Calculated properties

CdZn₅S₃Se₃ (Cm, #8), biaxially strained by +1.5% in the (100) plane; DFT (LDA); a-axis length 19.15 Å; cell parameter along the b axis 3.939 Å; cell parameter along the c axis 6.857 Å; ρ 4.995 g cm⁻³; mean nearest-neighbour (NN) spacing 2.366 Å; shortest Se nearest-neighbour distance 2.391 Å
cubic PbTiO₃ (Pm3̄m, #221); DFT-PBE; a-axis length 3.969 Å; ρ 8.050 g cm⁻³; mean nearest-neighbour (NN) spacing 2.149 Å; shortest Ti nearest-neighbour distance 1.984 Å; maximum distance from Ti to its first-shell neighbors 1.984 Å; vs experimental value: a = 3.97 Å (cubic); PbTiO3 (P4mm): density 7.9 g/cm³ (single crystal)
Sc₂S₃ (C2/m, #12), under uniaxial strain of -1% in the [010] direction; DFT-PBE; a-axis length 6.420 Å; cell parameter along the b axis 10.97 Å; cell parameter along the c axis 6.401 Å; ρ 2.906 g cm⁻³; mean nearest-neighbour (NN) spacing 2.560 Å; shortest S nearest-neighbour distance 2.553 Å; vs experimental value: unstrained Sc2S3 (orthorhombic, Fddd): density 2.96 g/cm³ (powder, x-ray diffraction)
ZrAgGe (I4/mmm), -0.5% uniaxial strain along [110]; DFT-PBEsol; a-axis length 3.866 Å; cell parameter along the c axis 14.32 Å; ρ 8.430 g cm⁻³; mean nearest-neighbour (NN) spacing 2.717 Å; shortest Ge nearest-neighbour distance 2.712 Å; maximum distance from Ge to its first-shell neighbors 2.786 Å
Ga2AlN3 (P3m1); DFT-PBE; a-axis length 3.182 Å; cell parameter along the c axis 7.795 Å; ρ 5.065 g cm⁻³; mean nearest-neighbour (NN) spacing 1.933 Å; shortest Ga nearest-neighbour distance 1.957 Å; maximum distance from Ga to its first-shell neighbors 1.982 Å
calcite-type VBO₃, biaxially strained by +2.4% in the (0001) plane; DFT-PBEsol; a-axis length 4.708 Å; cell parameter along the c axis 14.02 Å; ρ 4.064 g cm⁻³; mean nearest-neighbour (NN) spacing 1.522 Å; shortest O nearest-neighbour distance 1.394 Å; maximum distance from O to its first-shell neighbors 1.394 Å; vs experimental value: unstrained VBO3 (R-3c): a = 4.573, c = 14.32 Å (diffraction)
Rb₇MnP₄ (Pmn2₁, #31); DFT-PBE; a-axis length 10.49 Å; cell parameter along the b axis 9.351 Å; cell parameter along the c axis 8.506 Å
MnMoN₂ (P6̄m2, #187), at a pressure of 9 GPa; DFT-PBEsol; a-axis length 2.791 Å; cell parameter along the c axis 10.42 Å; ρ 8.449 g cm⁻³; mean nearest-neighbour (NN) spacing 2.049 Å; shortest N nearest-neighbour distance 2.019 Å; maximum distance from N to its first-shell neighbors 2.120 Å
Ga₃Al₂P₅ (Cm, #8); DFT (LDA); a-axis length 12.70 Å; cell parameter along the b axis 3.830 Å; cell parameter along the c axis 9.379 Å; ρ 3.496 g cm⁻³; mean nearest-neighbour (NN) spacing 2.341 Å; interaxial angle β in the conventional cell 119.5 °
HfZr3O8 (P-4m2), +1.5% biaxial strain in the (001) plane; DFT-PBEsol; a-axis length 3.633 Å; cell parameter along the c axis 10.28 Å; ρ 7.099 g cm⁻³; mean nearest-neighbour (NN) spacing 2.086 Å; shortest O nearest-neighbour distance 2.082 Å; maximum distance from O to its first-shell neighbors 2.088 Å
CdHgPCl (Pmm2, #25); DFT-PBE; a-axis length 4.505 Å; cell parameter along the b axis 4.521 Å; cell parameter along the c axis 5.799 Å; ρ 5.334 g cm⁻³; mean nearest-neighbour (NN) spacing 2.538 Å; shortest Hg nearest-neighbour distance 2.442 Å
HfZr2Nb2N5 (R3m), -0.5% uniaxial strain along [0001]; DFT-r2SCAN; a-axis length 3.192 Å; cell parameter along the c axis 38.75 Å; ρ 8.986 g cm⁻³; mean nearest-neighbour (NN) spacing 2.236 Å; shortest Zr nearest-neighbour distance 2.250 Å; maximum distance from Zr to its first-shell neighbors 2.309 Å
InCuO (Aem2), -1% uniaxial strain along [100]; DFT-PBE; a-axis length 10.47 Å; cell parameter along the b axis 6.536 Å; cell parameter along the c axis 6.245 Å; ρ 6.042 g cm⁻³; mean nearest-neighbour (NN) spacing 2.018 Å; shortest In nearest-neighbour distance 2.153 Å
Zr5Sn3Se (P63/mcm); DFT-PBEsol; a-axis length 8.542 Å; cell parameter along the c axis 5.983 Å; ρ 7.829 g cm⁻³; mean nearest-neighbour (NN) spacing 2.835 Å; shortest Zr nearest-neighbour distance 2.692 Å; maximum distance from Zr to its first-shell neighbors 3.202 Å
Al₂InGaO₆ (R3, #146), under uniaxial strain of -0.8% in the [112̄0] direction; DFT-PBEsol; a-axis length 5.023 Å; cell parameter along the c axis 13.36 Å; ρ 5.739 g cm⁻³; mean nearest-neighbour (NN) spacing 1.906 Å; shortest In nearest-neighbour distance 2.068 Å; maximum distance from In to its first-shell neighbors 2.296 Å
Sc2O3 (R-3c), -2% uniaxial strain along [0001]; DFT-PBEsol; a-axis length 5.348 Å; cell parameter along the c axis 13.87 Å; ρ 3.998 g cm⁻³; mean nearest-neighbour (NN) spacing 2.058 Å; shortest Sc nearest-neighbour distance 2.058 Å; maximum distance from Sc to its first-shell neighbors 2.179 Å; vs experimental value: unstrained Sc2O3 (cubic, Ia-3): density 3.841 g/cm³ (theoretical density)